NbF<sub>4</sub> [#12] was studied in r²SCAN+rVV10, where its mean atomic volume equals 13.0 Å3/atom.
inverse spinel CoFe<sub>2</sub>O<sub>4</sub> [#91] was studied in r²SCAN+U, where its mean atomic volume equals 10.6 Å3/atom.
TbMgCd4 [F-43m] was studied in GGA-PBE, where its mean atomic volume equals 23.7 Å3/atom.
Tl<sub>2</sub>NiMnO<sub>6</sub> [#14] was studied in r²SCAN+U, where its mean atomic volume equals 11.0 Å3/atom.
BeIF [Cmc21] was studied in HSE06+D3, where its mean atomic volume equals 22.1 Å3/atom.
In the lab, K2HgO2 (I4/mmm) shows a volume of 21.42 Å³/atom (diffraction). K<sub>2</sub>HgO<sub>2</sub> [#139] was studied in r²SCAN+rVV10, where its mean atomic volume equals 20.6 Å3/atom.
NaBeN [#64] was studied in r²SCAN, where its mean atomic volume equals 10.8 Å3/atom.
Within r²SCAN, Cs<sub>2</sub>Ni<sub>3</sub>Se<sub>4</sub> [#69] is found to have a mean atomic volume of 27.2 Å3/atom.
Within r²SCAN, Na<sub>2</sub>PbCdS<sub>4</sub> [#82] is found to have a mean atomic volume of 27.6 Å3/atom.
Zr<sub>5</sub>Bi<sub>3</sub>Se [#193] (nonmagnetic calculation) was studied in r²SCAN, where its mean atomic volume equals 22.7 Å3/atom.
When BiF3 (Fm-3m) is measured, the volume is 12.10 Å³/atom (295 K, diffraction). Within r²SCAN, cubic BiF<sub>3</sub> is found to have a mean atomic volume of 11.6 Å3/atom.
In the lab, SiH (P-3m1) shows a volume of 17.15 Å³/atom (diffraction). SiH [#164] was studied in GGA-PBE, where its mean atomic volume equals 19.9 Å3/atom.
Experiment gives ReB2 (P63/mmc) a volume of 9.08 Å³/atom (diffraction). Within r²SCAN, ReB2 [R-3m] is found to have a mean atomic volume of 9.1 Å3/atom.
Within r²SCAN, BaLaAlTiO<sub>6</sub> [#160] is found to have a mean atomic volume of 11.8 Å3/atom.
Experimentally, Lu7Ni2Te2 (Imm2) has a volume of 24.54 Å³/atom (diffraction). Lu<sub>7</sub>Ni<sub>2</sub>Te<sub>2</sub> [#44] was studied in GGA-PBE, where its mean atomic volume equals 24.7 Å3/atom.
Na<sub>6</sub>Li<sub>6</sub>Mg [#191] was studied in r²SCAN, where its mean atomic volume equals 28.7 Å3/atom.